DFT results

Zr3Au2C2 in R-3m / r2SCAN / energy of formation -0.81 eV per atom
HfSiPO$_2$N$_3$ in P2$_1$/c / r2SCAN / energy of formation -1.85 eV per atom
Ni$_{12}$Ge$_3$Te$_2$ in I$\bar{4}$m2 / r2SCAN+rVV10 / energy of formation -0.18 eV per atom
ordered Mg$_{5.75}$Zn$_{0.25}$SbAsN$_2$ in Pmm2 / r2SCAN / energy of formation -0.78 eV per atom
Al4V2O9 in P-3c1 / HSE06 / energy of formation -3.00 eV per atom
La$_3$GeTe$_2$ in Fddd / r2SCAN+D4 / energy of formation -1.66 eV per atom
ZrMnNi4 in F-43m / r2SCAN / energy of formation -0.40 eV per atom
Th$_2$Ir$_2$Pt$_4$Ga in C2/m / r2SCAN / energy of formation -0.98 eV per atom
Mo$_2$AlB$_2$ in P4/mbm / r2SCAN / energy of formation -0.51 eV per atom
UB$_2$O$_6$ in C2/c / r2SCAN+rVV10 / energy of formation -2.89 eV per atom [experiment: formation enthalpy -2543 kJ/mol (298.15 K, reaction calorimetry)]
CaYHf8C3N7 in P2/m / r2SCAN / energy of formation -1.72 eV per atom
Rh$_2$GaAs in Pmc2$_1$ / r2SCAN+rVV10 / energy of formation -0.58 eV per atom
Zn$_{16}$Ge$_{15}$BiSb$_{31}$Te in P1 / HSEsol / energy of formation -0.04 eV per atom
Ge$_2$SiO$_6$ in Ibam / r2SCAN / energy of formation -2.14 eV per atom
ordered WTe$_{0.5}$Se$_{1.5}$ in P$\bar{6}$m2 / r2SCAN+rVV10 / energy of formation -0.45 eV per atom
famatinite Ga$_{0.75}$Al$_{0.25}$As / r2SCAN / energy of formation -0.49 eV per atom